According to PET-MAD-S 1.6 (machine-learned potential), monoclinic yttrium niobate (YNbO4) [P2/c] (+0.8% (001) biaxial strain) has a cell volume per atom of 12 Å³ per atom. In the lab, unstrained YNbO4 (C2/c) shows a volume of 12.22 Å³/atom (diffraction). According to DFT-r2SCAN, tetragonal ordered HfGe0.5Si0.5Te [P-4m2] (remark: doubtful: it relaxed to a cell whose proportions differ from the given one's by over 8%) has a cell volume per atom of 23 Å³ per atom. According to DFT-PBEsol, Li2TaNbO6 [C2] (+1% uniaxial strain along [010]) has a cell volume per atom of 12 Å³ per atom. According to GFN1-xTB (tight binding), rhombohedral C3Ti4 [R-3m] (remark: doubtful: it relaxed to a cell whose proportions differ from the given one's by over 8%) has a cell volume per atom of 12 Å³ per atom. According to DFT (LDA), rhombohedral ordered Si0.5Ge0.25Sn0.25 [R3m] (-1% uniaxial strain parallel to [11-20]) has a cell volume per atom of 23 Å³ per atom. At the DFT-PBEsol level, hexagonal ordered Hf0.5Zr0.5 [P-6m2] shows a cell volume per atom of 22 Å³ per atom. According to DFT-PBEsol, rhombohedral ordered InP0.5Sb0.5 [R3m] (+0.8% (11-20) biaxial strain) has a cell volume per atom of 30 Å³ per atom. According to DFT-r2SCAN, In6GaP5As2 [I4mm] (+2.4% biaxial strain in the (001) plane) has a cell volume per atom of 21 Å³ per atom. According to DFT-PBE, cubic bismuth monotelluride (BiTe) [Fm-3m] has a cell volume per atom of 34 Å³ per atom. As measured, BiTe (Fm-3m) has a volume of 33.85 Å³/atom (diffraction). According to PBE+D3(BJ), CdI2-type platinum diselenide has a cell volume per atom of 20 Å³ per atom. Experimentally, it has a volume of 20.18 Å³/atom (diffraction). At the DFT (LDA) level, Ni3GaBi [P-6m2] shows a cell volume per atom of 15 Å³ per atom. According to PET-MAD-S 1.6 (machine-learned potential), smithsonite (zinc carbonate) [R-3c] (+1.5% uniaxial strain parallel to [1-100]) has a cell volume per atom of 9 Å³ per atom. In the lab, unstrained ZnCO3 (R-3c) shows a volume of 9.39 Å³/atom (diffraction).